crystal	symmetry	experiment	functional	volume [Å³/atom]
rock-salt HfC	Fm-3m	-	PBEsol	12.3
SiO2	Ima2	SiO2 (P3221): volume = 13.03 Å³/atom (diffraction)	PBEsol	18.1